{"compound": "tetragonal mercury indium selenide", "space_group": "I-4", "system": "(001) in-plane biaxial strain of +1.5%", "method": "PBE", "lowest ω_opt(Γ) (< 0 if imaginary) [cm⁻¹]": 42.47}
{"compound": "NaVO2", "space_group": "C2/m", "method": "vdW-DF2", "largest atomic spin magnetic moment [μB]": 1.596, "measured": "ordered moment = 0.98 μB (powder, for V)"}
{"compound": "vacancy-ordered double perovskite cesium tin(IV) chloride", "method": "rVV10", "V/N [Å^3/atom]": 30, "measured": "volume = 30.77 Å³/atom (diffraction)"}
{"compound": "NbMoS2Se2", "space_group": "P-6m2", "method": "PBE+D3(BJ)", "density of states within about 0.2 eV of the Fermi energy [states/eV per atom]": 0.497}
{"compound": "hexagonal antimony", "space_group": "P63/mmc", "method": "PBE", "average Fermi velocity [10⁵ m/s]": 10.11, "isotropic shear modulus μ (Hill approximation) [GPa]": 18.40, "Young's modulus (Voigt–Reuss–Hill average) [GPa]": 49.21, "ΔE relative to R-3m [meV per atom]": 152.3, "measured": "Sb (rhombohedral, R-3m): Young's modulus = 78 GPa; Sb (trigonal, R-3m): shear modulus = 20 GPa"}
{"compound": "LuH2Cl", "space_group": "P6/mmm", "method": "PET-OMAD-S (machine-learned potential)", "elastic stiffness c44 [GPa]": 3.41, "ν_VRH": 0.329}
{"compound": "cubic nickel monosilicide", "space_group": "F-43m", "method": "PBE", "heat of formation [eV atom⁻¹]": 0.2, "measured": "NiSi (Pnma): formation enthalpy = -83.9 kJ/mol (298 K)"}
{"compound": "rhombohedral Bi2InSbSe6", "space_group": "R3m", "method": "HSE06", "calculated bandgap energy [eV]": 0.6}
{"compound": "diamond-cubic Ge", "space_group": "Fd-3m", "method": "GFN1-xTB (tight binding)", "V/N [Å^3/atom]": 24, "measured": "volume = 22.63 Å³/atom (diffraction)"}
{"compound": "B1 titanium carbide", "method": "PBEsol", "mass density [g/cc]": 5.025, "average nearest-neighbor distance [angstrom]": 2.147, "a-axis length [angstrom]": 4.293, "average nearest-neighbor distance at the 6-coordinate Ti site [angstrom]": 2.147, "measured": "density = 4.94 g/cm³ (fcc), a = 4.32 Å"}
{"compound": "B-tantala", "system": "(001) in-plane biaxial strain of +2.4%", "method": "r2SCAN", "V/N [Å^3/atom]": 12, "measured": "unstrained Ta2O5 (Pmmm): volume = 12.73 Å³/atom (diffraction)"}
{"compound": "hexagonal ZrBeSi", "space_group": "P63/mmc", "system": "(10-10) in-plane biaxial strain of -1.5%", "method": "PBEsol", "E_strained − E_unstrained [meV per atom]": 6.395, "mean in-plane stress σ∥ (positive = tensile) [GPa]": -4.999}
{"compound": "ScAlN2", "space_group": "P-4m2", "method": "PBEsol", "remark": "without LO-TO splitting", "highest-frequency Γ mode without LO–TO splitting [cm⁻¹]": 653}
{"compound": "hexagonal CaMnN2", "space_group": "P63/mmc", "system": "FM", "method": "PBEsol", "density of states within about 0.4 eV of the Fermi energy [states/eV per atom]": 0.175, "spin polarization P close to the Fermi level [%]": 9.19, "largest atomic spin magnetic moment [μB]": 2.588}
{"compound": "C", "system": "sheet, +1.6% biaxial strain in its plane", "method": "SCC-DFTB+LJ (tight binding)", "calculated bandgap energy [eV]": 0.0}
{"compound": "Li3Hf2Ir3B", "space_group": "R3m", "method": "WC", "density of states within about 0.2 eV of the Fermi energy [states/eV per atom]": 0.635}